DFT results

Crystal  Space group  System  experiment  Functional  Remark  Result
monoclinic CaZn<sub>3</sub>O<sub>4</sub>(31-3) surface  Cm  -  -  r2SCAN meta-GGA  -  surface energy 0.83 J/m2
ilmenite-type LiAsO<sub>3</sub>(0001) surface  -  -  -  r2SCAN meta-GGA  -  semilocal electron affinity 1.94 eV; semilocal ionisation energy 6.70 eV
Ti8O9  C2/m  (110) surface  -  r2SCAN meta-GGA  -  work function 1.78 eV
monoclinic Hg<sub>2</sub>NpO<sub>4</sub>  P2<sub>1</sub>/c  -  -  r2SCAN+rVV10  -  bulk modulus 52 GPa
calcium ferrite-type CaAl2O4  Pnma  -  -  PBEsol ΔSCF, scaled to measurement  -  estimated energy of Ce³⁺'s lowest 4f-5d absorption 2.62 eV
GdH2  Fm-3m  -  -  r2SCAN meta-GGA  -  net magnetic moment 0.00 μB/atom
A15 V3Sb  Pm-3n  (210) surface  -  r2SCAN meta-GGA  -  surface energy 2.25 J/m2
Ni5ZrO4(BO3)2  Pnma  -  -  r2SCANh  -  formation energy -2.19 eV/atom
monoclinic Ga<sub>4</sub>SnO<sub>8</sub>  C2/m  -  -  the study of doping limits (r2SCAN, against HSE06's band edges)  -  n-type doping limit below the conduction-band bottom 0.21 eV; p-type doping limit above the valence-band top 2.16 eV
Au2S  Pn-3m  (110) surface  -  r2SCAN meta-GGA  may be polar  surface energy 0.83 J/m2
cubic W<sub>24</sub>Mo<sub>7</sub>Si(110) surface  Fm-3m  -  -  r2SCAN meta-GGA  -  surface energy 3.32 J/m2
Ca3Ni2In3  P-62m  (10-10) surface, no spin  -  r2SCAN meta-GGA  -  surface energy 0.78 J/m2
rhombohedral Sr<sub>2</sub>Ni<sub>5</sub>Zn<sub>12</sub>  R-3m  compare: elements  -  RPBE  -  volume in RPBE 16.51 Å³ per atom; formation energy in RPBE -0.205 eV per atom
orthorhombic ThNi  Pnma  -  -  r2SCAN meta-GGA  -  net magnetic moment 0.06 μB/atom
orthorhombic Sc<sub>2</sub>Nb<sub>3</sub>Si<sub>3</sub>  Amm2  -  -  r2SCAN meta-GGA  -  formation energy -0.74 eV/atom
rhombohedral Tb<sub>2</sub>Co<sub>2</sub>Ni<sub>15</sub>  R-3m  -  -  r2SCAN meta-GGA  4f moments left out  net magnetic moment 0.59 μB/atom
CuAu-ordered InGaP2  P-4m2  Sb on P's site  -  the study of a defect (r2SCAN, against HSE06's band edges)  -  defect's formation energy in mid-gap, under the growth that favours it 0.60 eV
hexagonal TiMnGe  P-62m  -  -  r2SCAN meta-GGA  -  largest atomic moment 3.38 μB; magnetisation 0.66 T; size of the spin polarisation at Fermi level 22 %; lead of parallel spins over the best other order 118 meV per magnetic atom
hexagonal DyPdPb  P-62m  -  -  r2SCAN meta-GGA  -  shear modulus 41 GPa; Young's modulus 108 GPa
cubic ScHf<sub>7</sub>O<sub>16</sub>  Fm-3m  -  -  r2SCAN meta-GGA  -  shear modulus 106 GPa; Young's modulus 279 GPa
orthorhombic Zr<sub>2</sub>S<sub>3</sub>  Fddd  -  Zr2S3 (phase not stated): density 4.29 g/cm³  r2SCAN meta-GGA  -  density 4.51 g/cm³; energy above competing phases -8 meV/atom; cohesive energy 5.91 eV/atom; states at Fermi level 0.46 per eV per atom
orthorhombic Ba<sub>2</sub>Y<sub>2</sub>O<sub>5</sub>(110) surface  Pbam  -  -  r2SCAN meta-GGA  perhaps lowered by a distortion  surface energy 0.80 J/m2
tetragonal La<sub>3</sub>Mg<sub>3</sub>Ru<sub>2</sub>(001) surface  P4/mmm  -  -  r2SCAN meta-GGA  -  adsorption energy of whole H2O in r2SCAN -0.73 eV
tetragonal Hf<sub>2</sub>Zn<sub>3</sub>Al<sub>3</sub>  P4mm  -  Hf2Zn3Al3 (alloy, Pm-3m): formation enthalpy -360.8 kJ/mol (300 K, direct drop calorimetry)  r2SCAN meta-GGA  -  formation energy -0.39 eV/atom